PBEsol predicts that BeZn3SeTe3 in No. 38 has a lattice constant a of 4.135 Å, a lattice constant b of 8.270 Å, a lattice constant c of 11.71 Å, a density of 5.534 g/cm³ and a mean distance to the nearest neighbour of 2.444 Å.
PBEsol predicts that Fe2IrRh3Pt3 in Cm (+0.5% biaxial strain in the (010) plane) (remark: not the ground state) has a lattice constant a of 8.482 Å, a lattice constant b of 3.800 Å, a lattice constant c of 8.076 Å, a density of 16.07 g/cm³, a mean distance to the nearest neighbour of 2.651 Å and a shortest distance from Rh to its first shell of neighbours of 2.634 Å.
r2SCAN gives CsK2Cr3Te6 in No. 12 (spins ferromagnetic) a lattice constant a of 7.234 Å, a lattice constant b of 12.53 Å, a lattice constant c of 8.549 Å, a density of 5.062 g/cm³, a mean distance to the nearest neighbour of 2.975 Å and a β of the conventional cell of 106.4 °.
Experiment gives FeSi (Pm-3m) a = 2.77 Å (film, X-ray diffraction). Experiment gives unstrained FeSi (cubic, P213) a density of 6.21 g/cm³. r2SCAN predicts that FeSi in No. 221 (+0.5% biaxial strain in the (111) plane) has a lattice constant a of 2.731 Å, a density of 6.841 g/cm³, a mean distance to the nearest neighbour of 2.350 Å, a shortest distance from Fe to its first shell of neighbours of 2.350 Å, a longest distance from Fe to its first shell of neighbours of 2.370 Å and a strain normal to the (111) plane of -0.478 %.
r2SCAN predicts that HfZr2TiN2 in No. 6 has a lattice constant a of 5.276 Å, a lattice constant b of 3.222 Å, a lattice constant c of 5.286 Å, a density of 8.076 g/cm³, a mean distance to the nearest neighbour of 2.176 Å and a β of the conventional cell of 91.84 °.
Experimentally, Ag3AuTe2 (I4132) has a = 10.38 Å (petzite (cubic), 298 K, natural specimen, X-ray diffraction) and a density of 9.13 g/cm³ (petzite). r2SCAN gives Ag3AuTe2 in No. 214 a lattice constant a of 10.46 Å, a density of 8.998 g/cm³ and a mean distance to the nearest neighbour of 2.794 Å.
r2SCAN gives Ti5Si in No. 155 (at 5 GPa) a lattice constant a of 4.968 Å, a lattice constant c of 13.14 Å, a density of 4.742 g/cm³, a mean distance to the nearest neighbour of 2.697 Å and a shortest distance from Ti to another atom of 2.643 Å.
r2SCAN predicts that Fr2CuCl5 in No. 123 (+1.5% biaxial strain in the (001) plane) has a lattice constant a of 7.410 Å, a lattice constant c of 5.108 Å, a density of 4.066 g/cm³, a mean distance to the nearest neighbour of 2.670 Å, a shortest distance from Cl to its first shell of neighbours of 2.292 Å and a longest distance from Cl to its first shell of neighbours of 2.554 Å.
PBEsol gives Mn2SnPb3 in No. 42 a lattice constant a of 5.531 Å, a lattice constant b of 9.594 Å, a lattice constant c of 9.777 Å, a density of 10.88 g/cm³, a mean distance to the nearest neighbour of 2.851 Å and a shortest distance from Mn to its first shell of neighbours of 2.765 Å.
PBEsol predicts that wurtzite GeC in P63mc has a lattice constant a of 3.217 Å, a lattice constant c of 5.295 Å, a density of 5.922 g/cm³, a mean distance to the nearest neighbour of 1.972 Å, a shortest distance from C to its first shell of neighbours of 1.972 Å and a longest distance from C to its first shell of neighbours of 1.984 Å.
In the lab, Li4UO5 (I4/m) shows a = 6.736, c = 4.457 Å (298 K, powder neutron diffraction). r2SCAN gives Li4UO5 in I4/m a lattice constant a of 6.689 Å, a lattice constant c of 4.440 Å, a density of 5.780 g/cm³, a mean distance to the nearest neighbour of 2.034 Å, a shortest distance from U to its first shell of neighbours of 2.017 Å and a longest distance from U to its first shell of neighbours of 2.220 Å.
r²SCAN+D3(BJ) gives Ti4SnSe10 in No. 164 a lattice constant a of 3.608 Å, a lattice constant c of 30.37 Å, a density of 5.336 g/cm³ and a mean distance to the nearest neighbour of 2.581 Å.